{"formula": "NbLaO₄", "sg": "I4₁/a", "case": "+1.5% biaxial strain in (001), no Poisson relaxation", "xc": "DFT-PBE", "computed direct band gap [eV]": 4.159, "lab value": "NbLaO4 (C2/c): optical gap 4.35 eV (from a fit that allows for excitons, at an unstated temperature, by diffuse reflectance, on a powder)"}
{"formula": "SnGe6Pb", "sg": "Pm", "case": "-2% biaxial strain in the (100) plane", "xc": "MACE-MPA-0 (machine-learned potential)", "energy relative to the unstrained structure [meV atom⁻¹]": 7.406, "half-trace of the in-plane stress tensor (compression negative) [GPa]": -2.287}
{"formula": "KH₂PO₃Te", "sg": "Cm", "xc": "SevenNet-l3i5+D3(BJ) (machine-learned potential)", "Hill shear modulus [GPa]": 11.80, "VRH Young's modulus [GPa]": 29.13, "ν_VRH": 0.234, "polycrystalline longitudinal elastic wave velocity vl [km/s]": 3.271, "shear sound speed (polycrystalline) [km/s]": 1.927, "Debye temperature from elastic constants [K]": 251.4}
{"formula": "Mg₆S₅Se", "sg": "P3m1", "case": "-2% biaxial strain parallel to (101̄0)", "xc": "DFT-PBEsol", "hole effective mass (harmonic mean over directions) [mₑ]": 0.697, "energy relative to the unstrained structure [meV atom⁻¹]": 4.419, "half-trace of the in-plane stress tensor (compression negative) [GPa]": -1.515}